Computed values

formula & space group & case & lab value & theory & remark & result \\
\hline
MoSi2-type Au$_2$Al & I4/mmm, #139 & - & Au2Al (γ): formation enthalpy -104.7 kJ/mol & PBE & doubtful: it includes the strain energy of another functional's geometry & formation energy -0.3 eV per atom \\
Cd$_2$Bi & P6$_3$/mmc, #194 & - & - & PET-OMAD-S (machine-learned potential) & - & elastic constant C11 51.66 GPa; elastic constant C12 70.63 GPa; elastic constant C13 36.50 GPa; elastic constant C33 101.0 GPa; elastic constant C44 -8.84 GPa \\
Li$_2$CoVF$_7$ & Imma, #74 & - & - & PBE+U & - & largest spin moment on one atom 2.790 μB \\
Cd3F2Br2Cl2 & Fmmm & -1% uniaxial strain along [010] & - & PBEsol & - & lowest optical phonon at the zone centre (negative if imaginary) -37.45 cm⁻¹; mean electronic relative permittivity 3.158 \\
Hf$_3$ZrSe$_4$Te$_4$ & - & freestanding sheet, biaxial strain ε$_∥$ = +3% & - & PBE & doubtful & ionization potential 4.9 eV \\
ordered Cd$_{0.8}$Hg$_{0.2}$S & P3m1, #156 & +1.6% [0001] uniaxial strain & - & Stillinger-Weber (force field) & - & volume 25 Å³ per atom \\
CsZn4As3 & P4/mmm & cell parameters taken from RbZn4As3 & - & r2SCAN & - & calculated smallest direct gap 0.153 eV \\
Mg3Zn2CdSe6 & P31m & - & - & PBEsol & - & elastic constant C13 36.74 GPa; elastic constant C33 87.77 GPa; elastic constant C44 14.73 GPa; Poisson's ratio (Hill average) 0.352; longitudinal speed of sound in a polycrystal 4.208 km/s; transverse speed of sound in a polycrystal 2.012 km/s \\
Fe$_2$Co$_2$N & P4/mmm, #123 & under biaxial strain of -0.8% in the (001) plane & - & MACE-MPA-0 (machine-learned potential) & - & volume 10 Å³ per atom \\
CoSbS & P2$_1$3, #198 & -1.5% [001] uniaxial strain & unstrained CoSbS (Pbca): band gap 0.62 eV (single crystal, 10 K, absorption edge in optical conductivity) & LDA & - & calculated smallest direct gap 0.676 eV \\
TiO2(B) & C2/m & -2% biaxial strain in the (001) plane & TiO2 (TiO2 (B), C2/m): band gap 3.0 eV (n-type) & GFN1-xTB (tight binding) & - & calculated band gap 2.1 eV \\
rutile NbO$_2$ & - & - & NbO2 (I41/a): volume 11.68 Å³/atom (diffraction) & CHGNet 0.3.0 (machine-learned potential) & - & volume 12 Å³ per atom \\